DFT results

At the LDA level, trigonal Li₂AgF₃ (No. 164) (remark: doubtful) shows a reciprocal of the direction-averaged inverse hole effective mass of 2.068 m_e.
According to PBEsol, monoclinic Co₃Ni₄ (No. 12) has a density of states N(E) averaged over approximately EF ± 0.2 eV of 1.088 states/eV per atom, a spin polarization ratio near the Fermi energy of -72.23 % and a maximum local spin moment of 1.659 μB.
At the r²SCAN level, V3Pt5 (P4/mmm) shows a density of states N(E) averaged over approximately EF ± 0.2 eV of 0.733 states/eV per atom, a G_VRH of 117.0 GPa, a Hill Young's modulus EH of 304.7 GPa, a c11 of 503.1 GPa, a c12 of 102.3 GPa and a c13 of 172.6 GPa.
According to r²SCAN, CrPt2Ag (P4/mmm) has a bulk modulus B0 of 177 GPa.
According to r²SCAN+rVV10, hexagonal MgHfTe₂ (No. 194) has a density of states N(E) averaged over approximately EF ± 0.2 eV of 0.026 states/eV per atom.
At the r²SCAN level, orthorhombic Mg₃HgSe₄ (No. 25) shows a θD from the mean sound velocity of 214.2 K.
At the PBEsol level, Co5Al6 (Immm) (-0.8% uniaxial strain along [100]) shows a volume of 12.1 A^3/atom.
According to HSE06, 3R-CuCNS has a volume of 18.1 A^3/atom. Experiment gives CuCNS (Pbca) a volume of 16.53 Å³/atom (diffraction).
At the LAK level, ZrS (P4/nmm) (+3% biaxial strain in the (110) plane) shows a volume of 19.8 A^3/atom. In the lab, unstrained ZrS (P4/nmm) shows a volume of 19.88 Å³/atom (diffraction).
At the WC level, Hg2Pb4SeTe5 (P3m1) shows an E_f of -0.14 eV per atom.
According to GFN1-xTB (tight binding), Rh7Ag (Fm-3m) has a bulk modulus B0 of 181 GPa.
At the HSE12 level, trigonal Ta₂N (No. 162) (under uniaxial strain of +2.4% in the [11̄00] direction, other dimensions fixed) shows a density of states N(E) averaged over approximately EF ± 0.2 eV of 0.246 states/eV per atom, a strain energy per atom of 11.88 meV atom⁻¹ and a uniaxial stress σ (positive in tension) of 11.95 GPa.
At the PBEsol level, rhombohedral Ti₄Cr₃C₂N₅ (No. 160) shows an E_f of -1.10 eV per atom.
According to r²SCAN, rhombohedral OsTlBr₆ (No. 166) (uniaxial strain ε = -0.75% along [112̄0]) has a reciprocal of the direction-averaged inverse hole effective mass of 1.392 m_e and a maximum local spin moment of 1.988 μB.
At the HSE06 level, monoclinic AgCdInSe₃ (No. 9) shows a density of 5.543 g/cm^3, an average nearest-neighbour interatomic distance of 2.601 Å, a length of lattice vector a of 7.507 Å, a unit cell dimension b of 12.95 Å, a c lattice constant of 7.509 Å and an angle β between the conventional lattice vectors a and c of 110.2 deg.
According to CHGNet 0.3.0 (machine-learned potential), monoclinic Sr₂MnWO₆ (No. 14) (remark: not the ground state) has a G_VRH of 35.01 GPa, a Hill Young's modulus EH of 94.85 GPa, a Hill-averaged Poisson ratio of 0.355, a polycrystalline longitudinal sound velocity of 4.982 km/s, a polycrystalline shear wave velocity of 2.364 km/s and a θD from the mean sound velocity of 332.4 K.